{"compound": "AlGaP₂", "space_group": "P4̄m2", "method": "MACE-MPA-0 (machine-learned potential)", "lowest ω_opt(Γ) (< 0 if imaginary) [cm-1]": 117.5}
{"compound": "α-F₂HK", "system": "under uniaxial strain of -1.5% in the [110] direction", "method": "DFT (PBEsol)", "lowest ω_opt(Γ) (< 0 if imaginary) [cm-1]": 100.3, "mean high-frequency relative permittivity": 1.945, "mean long-wavelength refractive index": 1.395, "experimental value": "unstrained F2HK (I4/mcm): refractive index = 1.342 (single crystal, at 589 nm, along c)"}
{"compound": "rhombohedral In₂O₃", "system": "(0001) in-plane biaxial strain of +2%", "method": "PET-OMAD-S (machine-learned potential)", "lowest ω_opt(Γ) (< 0 if imaginary) [cm-1]": 121.4}
{"compound": "Mg3Cd5O8", "space_group": "Pm", "method": "SevenNet-0 (machine-learned potential)", "lowest ω_opt(Γ) (< 0 if imaginary) [cm-1]": 42.12}
{"compound": "C₂CrNb", "space_group": "P6̄m2", "method": "MACE-MPA-0 (machine-learned potential)", "lowest ω_opt(Γ) (< 0 if imaginary) [cm-1]": 178.7}
{"compound": "NdSn2Pb", "space_group": "P4/mmm", "method": "PET-OMat-S (machine-learned potential)", "lowest ω_opt(Γ) (< 0 if imaginary) [cm-1]": 57.83}
{"compound": "2H-S₂Sn", "space_group": "P3̄m1", "system": "(0001) in-plane biaxial strain of +1%, no out-of-plane cell relaxation", "method": "vdW-DF-cx", "lowest ω_opt(Γ) (< 0 if imaginary) [cm-1]": 197.1}
{"compound": "HfNbO₆Pb₂", "space_group": "P4/mmm", "method": "SevenNet-0 (machine-learned potential)", "lowest ω_opt(Γ) (< 0 if imaginary) [cm-1]": -81.14}
{"compound": "rutile F₂Mg", "system": "-4.5% strain along [100], no Poisson relaxation", "method": "SevenNet-0 (machine-learned potential)", "lowest ω_opt(Γ) (< 0 if imaginary) [cm-1]": 79.71}
{"compound": "BrSbZn₂", "space_group": "P3m1", "method": "PBE+D3(BJ)", "lowest ω_opt(Γ) (< 0 if imaginary) [cm-1]": 19.33}
{"compound": "KMgSb", "space_group": "P4/nmm", "system": "(001) in-plane biaxial strain of -2%", "method": "PET-OMat-S (machine-learned potential)", "lowest ω_opt(Γ) (< 0 if imaginary) [cm-1]": 73.69}
{"compound": "CdHgSe₂", "space_group": "P3m1", "system": "(112̄0) in-plane biaxial strain of -4.5%", "method": "DFT (PBEsol)", "lowest ω_opt(Γ) (< 0 if imaginary) [cm-1]": 23.50}
{"compound": "GeI₅La₃", "space_group": "P1̄", "method": "PET-OMAD-S (machine-learned potential)", "lowest ω_opt(Γ) (< 0 if imaginary) [cm-1]": 16.78}
{"compound": "BrI₂Rb₃", "space_group": "P4/mmm", "system": "cell parameters taken from Cs₃BrI₂", "method": "PET-OMAD-S (machine-learned potential)", "lowest ω_opt(Γ) (< 0 if imaginary) [cm-1]": 17.01}
{"compound": "w-BN", "space_group": "P6₃mc", "system": "at a pressure of 8 GPa", "method": "DFT-LDA", "lowest ω_opt(Γ) (< 0 if imaginary) [cm-1]": 476.3, "mean high-frequency relative permittivity": 4.557, "mean long-wavelength refractive index": 2.135, "double refraction (ne − no)": 0.035, "experimental value": "BN (cubic, F-43m) at ambient pressure: electronic permittivity = 4.5 (300 K), refractive index = 2.12; BN (hexagonal layered (hBN), P63/mmc) at ambient pressure: size of the birefringence = 0.9 (single crystal, at 250 nm, optically negative, imaging spectroscopic ellipsometry)"}
{"compound": "Ba₂O₆TiZr", "space_group": "P4/mmm", "method": "DFT (PBEsol)", "lowest ω_opt(Γ) (< 0 if imaginary) [cm-1]": -270.0}
{"compound": "Al₄GaN₆Y", "space_group": "P3m1", "method": "PET-OMAD-S (machine-learned potential)", "lowest ω_opt(Γ) (< 0 if imaginary) [cm-1]": 42.79}
{"compound": "SSeZn₂", "space_group": "P6₃mc", "system": "(0001) in-plane biaxial strain of +3%, no out-of-plane cell relaxation", "method": "Stillinger-Weber (force field)", "lowest ω_opt(Γ) (< 0 if imaginary) [cm-1]": 60.30}
{"compound": "Ag₃Pt", "space_group": "Pnnm", "method": "PET-OMat-S (machine-learned potential)", "lowest ω_opt(Γ) (< 0 if imaginary) [cm-1]": 45.90}
{"compound": "AsI₂KSr₂", "space_group": "P6̄m2", "method": "PET-OMAD-S (machine-learned potential)", "lowest ω_opt(Γ) (< 0 if imaginary) [cm-1]": 45.35}
{"compound": "cubic F₆K₂Si", "space_group": "Fm3̄m", "method": "DFT (PBEsol)", "lowest ω_opt(Γ) (< 0 if imaginary) [cm-1]": 44.12, "mean high-frequency relative permittivity": 1.918, "mean long-wavelength refractive index": 1.385, "double refraction (ne − no)": 0.000, "experimental value": "refractive index = 1.34 (at 589 nm)"}
{"compound": "Li₂Mg", "space_group": "Fd3̄m", "system": "(001) in-plane biaxial strain of -1%", "method": "DFT-LDA", "lowest ω_opt(Γ) (< 0 if imaginary) [cm-1]": 94.84}
{"compound": "As₂Ga₃InSb₂", "space_group": "Cmm2", "system": "(001) in-plane biaxial strain of +1%", "method": "SevenNet-0 (machine-learned potential)", "lowest ω_opt(Γ) (< 0 if imaginary) [cm-1]": 60.34}
{"compound": "AgInNa₂O₂", "space_group": "I4mm", "method": "DFT (PBE)", "lowest ω_opt(Γ) (< 0 if imaginary) [cm-1]": 36.97}